Simulation summary

* Ga2Al4PAs5 in P3m1: PBEsol bulk modulus B0 74 GPa
* ordered Ga₀.₅Sc₁.₅BN₃ in Cm: PBE average distance from Sc to its 4 nearest neighbors 2.086 Å
* ordered Ta₀.₅Nb₀.₅WTe₄ in Pm: r2SCAN near-Fermi-level density of states (DOS, window half-width ≈ 0.4 eV) 0.346 states/eV per atom
* GeSi₃C₃Sn in P3m1, (11-20) surface, film thickness 8.4 Å: optB88-vdW (remark: doubtful: it includes the strain energy of another functional's geometry) surface energy γ 0.89 J/m2
* α-Ge₃N₄, neutral nitrogen vacancy defect (VN) (site 2 of 4), Ge-rich environment, 28 atoms per supercell: PBE E_form 2.52 eV
* HfNbCN in P3m1, (11-20) surface, film thickness 6.2 Å: PBE electron work function 3.71 eV
* Y₄AsO₄Cl in P2/m, nitrogen replacing oxygen (NO) (site 1 of 2), with 12.5% nitrogen: LDA (remark: doubtful) M_tot per cell 0.025 Bohr magnetons, maximum local spin moment 0.007 Bohr magnetons
* Fe₄Ni in Fmmm: r2SCAN near-Fermi-level density of states (DOS, window half-width ≈ 0.4 eV) 0.736 states/eV per atom, spin polarisation in the vicinity of the Fermi level -64.04 %, maximum local spin moment 2.794 Bohr magnetons
* rhombohedral BaTiO₃: PBEsol volume 12.8 Å^3/atom [measured: volume 12.85 Å³/atom (diffraction)]
* HfCoNiSi₂ in I-4m2, (100) surface, film thickness 7.4 Å: PBEsol surface energy γ 2.59 J/m2
* Si₂CGe in P-4m2, (100) surface, film thickness 8.7 Å: PBE+D3(BJ) (remark: doubtful: it includes the strain energy of another functional's geometry) surface energy γ 1.11 J/m2
* RuC₂ in Pmmn: PET-MAD-S 1.6 (machine-learned potential) formation energy per atom 0.48 eV/atom